Simulation summary

At the optB88-vdW level, Ag1 Al2 Ru2 Ti1 in Cmmm shows a calculated band-gap energy of 0.0 eV.
According to GW (G₀W₀@HSE06), monoclinic hafnium oxide in P2₁/c (+2% uniaxial strain along [001]) has a calculated band-gap energy of 6.2 eV. In the lab, unstrained HfO2 (P21/c) shows a band gap of 5.9 eV.
According to rMS-RPBEl, Zr2Ir3Cd2 in R-3m has a calculated band-gap energy of 0.0 eV.
At the r2SCANh level, Sr2Sn in Fm-3m (at 4 GPa) shows a calculated band-gap energy of 0.9 eV.
According to optB88-vdW, WPt in Pmma has a calculated band-gap energy of 0.0 eV.
According to DFT (r2SCAN), Ge1 I2 Sr4 Te1 in P2/m (-3% uniaxial strain along [100]) has a calculated band-gap energy of 0.4 eV.
According to hybrid DFT (HSE06), SnTiF6 in Fm-3m (on the lattice of SnHfF6) has a calculated band-gap energy of 4.9 eV.
At the hybrid DFT (HSE06) level, Al2 C2 Ca1 in P3̄m1 shows a calculated band-gap energy of 1.6 eV.
At the hybrid DFT (HSE06) level, Ag2 Al2 La1 in I4/mmm (+3% uniaxial strain along [110], other dimensions held) shows a calculated band-gap energy of 0.0 eV.
According to DFT (PBEsol), Ca2GeO4 in Fddd has a calculated band-gap energy of 3.6 eV.
According to HISS, zirconium diselenide (ZrSe₂) in P2₁/m has a calculated band-gap energy of 1.6 eV. Experiment gives ZrSe2 (1T, P-3m1) a band gap of 1.1 eV.
At the optB86b-vdW level, O3 Sr1 Zn2 in Immm (-3% biaxial strain in the (001) plane) shows a calculated band-gap energy of 1.3 eV.